DFT results

O2 S3 Sb2 Sr2 in C2/m, (001) plane strained biaxially by +2.4% by DFT-r2SCAN => lattice parameter a 13.31 Å, lattice parameter b 3.998 Å, unit-cell edge length c 9.496 Å, ρ_calc 4.430 g/cm^3, nearest-neighbor distance averaged over all atoms 2.341 Å, d_min(S–first shell) 2.730 Å
SrZn₂P₂ (strontium zinc phosphide) in P-3m1, pressurized to 6 GPa by HSE06@PBE => calculated VBM–CBM gap 1.43 eV [experimental value: SrZn2P2 (P-3m1) at ambient pressure: band gap 1.7 eV (powder, diffuse reflectance)]